Simulation summary

Calculations on tetragonal Eu1 O7 Rb1 Ta2 (P4/mmm, no. 123) with GGA-PBEsol yield a PBEsol band gap excluding f states (at the Hubbard-I valence) of 2.1 eV. Calculations on orthorhombic Cu2 Na1 O4 Y1 (Cmmm, no. 65) with r2SCAN+rVV10 yield a maximum local magnetic moment of 0.48 μB, a net magnetization of 0.00 T and a FM stabilisation energy against the most favourable competing order of -47 meV per magnetic atom. Calculations on YOBr (R-3m) with rev-vdW-DF2 yield a ρ of 4.91 g cm⁻³. With r²SCAN, we obtain for tetragonal Ni2 Pb1 Sc2 (P4/mbm, no. 127) an average volume per atom of 17.4 Å^3/atom. With r²SCAN, we obtain for Li2Ni3Si (P63/mmc) a heat of formation of -0.27 eV/atom. Calculations on Na3TcCl6 (R-3) with r²SCAN (remark: the magnetic order is undecided) yield a maximum local magnetic moment of 1.45 μB, a net magnetization of 0.00 T and a FM stabilisation energy against the most favourable competing order of -1 meV per magnetic atom. With DFT (HSE06), we obtain for LiFe2F6 (C2) (start: HSE06) a HSE06 starting-point band gap for G0W0 of 1.66 eV. Calculations on orthorhombic Al1 Ba1 Li1 O4 Sr1 (Cmc2$_1$, no. 36) with GGA-PBE yield a computed smallest direct gap of 3.41 eV. Calculations on trigonal Cu1 I1 (P3m1, no. 156) with HSE06+D3 yield a net magnetic moment μ of 0.00 Bohr magnetons per atom. Calculations on Na4NiPtP4 (C2/m) with r²SCAN yield a heat of formation of -0.55 eV/atom. With r²SCAN, we obtain for hexagonal Au2 Fe6 Ge4 Nb1 (P6/mmm, no. 191) a maximum local magnetic moment of 2.75 μB, a net magnetization of 0.00 T, a modulus of the electron spin polarization P(E$_F$) of 0.0 % and a FM stabilisation energy against the most favourable competing order of -21 meV per magnetic atom. Calculations on monoclinic Br8 Ga2 Pt1 (C2/m, no. 12) with r2SCAN+rVV10 yield a ρ of 4.72 g cm⁻³, an energy above the convex hull of competing phases of 14 meV atom⁻¹ and a cohesive energy of 2.91 eV/atom. Calculations on orthorhombic Bi2 Mo1 O6 (Fmm2, no. 42) with HSE yield a computed smallest direct gap of 3.55 eV. With r2SCAN+U+rVV10, we obtain for Rb4Mn3Br12 (C2/m) (remark: the magnetic order is undecided) a maximum local magnetic moment of 4.51 μB, a net magnetization of 0.06 T and a FM stabilisation energy against the most favourable competing order of -0.9 meV per magnetic atom. With r²SCAN, we obtain for orthorhombic Br1 Cr1 Mn1 Se2 (Pnma, no. 62) a computed smallest direct gap of 0.86 eV. With r2SCAN linear response, we obtain for L12 MnNi$_3$ (Pm-3m, no. 221) (transition: Curie) a paramagnetic Curie temperature θ$_p$ from linear-response theory of 1801 K and a spin-wave bandwidth (linear response) of 242 meV. Calculations on hexagonal Al1 Ga1 Lu1 (P-6m2, no. 187) with r²SCAN yield a heat of formation of -0.58 eV/atom. With GGA-PBE, we obtain for CsTbCdTe3 (Cmcm) an average volume per atom of 39.4 Å^3/atom. Experimentally, it has a volume of 37.03 Å³/atom (293 K, diffraction). Calculations on Rb2CoI4 (P21/m) with r2SCAN+rVV10 yield a maximum local magnetic moment of 2.44 μB, a net magnetization of 0.00 T and a FM stabilisation energy against the most favourable competing order of -6 meV per magnetic atom. Calculations on cubic Ac1 Ni1 O3 (Pm-3m, no. 221) with r²SCAN yield a net magnetic moment μ of 0.20 Bohr magnetons per atom. Calculations on orthorhombic Al1 Br3 Fr1 H1 (Pnma, no. 62) with r2SCAN+rVV10 yield a computed smallest direct gap of 5.70 eV and a computed band gap with SOC of 5.62 eV. With a learned potential, quasi-harmonic to first order, on a structure that the potential relaxed and DFT didn't, we obtain for tetragonal Nb1 O4 Sm1 (I4$_1$/amd, no. 141) an α$_c$ (300 K, MLIP) of 10.3 ×10⁻⁶ K⁻¹. With r2SCAN+U, we obtain for trigonal Mn5 O6 Sr1 (P31m, no. 157) an average volume per atom of 14.3 Å^3/atom. Calculations on monoclinic As4 S2 Se2 (C2/c, no. 15) with r2SCAN+rVV10 yield a net magnetic moment μ of 0.00 Bohr magnetons per atom. With r2SCAN+rVV10, we obtain for orthorhombic Cl4 Re1 (Cmce, no. 64) a heat of formation of -0.83 eV/atom. With r²SCAN, we obtain for monoclinic Li4 Mn2 N6 Sr3 (C2/m, no. 12) a maximum local magnetic moment of 1.51 μB, a net magnetization of 0.00 T and a FM stabilisation energy against the most favourable competing order of -17 meV per magnetic atom. With GGA-PBE, we obtain for hexagonal Au1 In1 Tm1 (P-62m, no. 189) a heat of formation of -0.74 eV/atom. Calculations on 1T-TiS2 (P-3m1) with r2SCAN+rVV10 yield a ρ of 3.22 g cm⁻³, an energy above the convex hull of competing phases of -27 meV atom⁻¹ and a cohesive energy of 5.20 eV/atom. Experimentally, it has a density of 3.21 g/cm³ (polycrystal) and a cohesive energy of 4.94 eV per atom (heats of formation). With r²SCAN, we obtain for hexagonal Li1 Rb1 Te1 (P6$_3$/mmc, no. 194) an average volume per atom of 34.3 Å^3/atom. Calculations on orthorhombic Ba1 Bi2 Cl1 O4 (Cmmm, no. 65) with r2SCAN+rVV10 yield a ρ of 7.28 g cm⁻³, an energy above the convex hull of competing phases of 214 meV atom⁻¹, a cohesive energy of 4.17 eV/atom and a total DOS at the Fermi energy of 0.20 per eV per atom. With r2SCAN+rVV10, we obtain for trigonal In2 Li5 Te1 (P3m1, no. 156) a heat of formation of -0.57 eV/atom. Calculations on rhombohedral Ba1 O6 Pb2 W1 (R-3, no. 148) with HSEsol yield an average volume per atom of 15.8 Å^3/atom.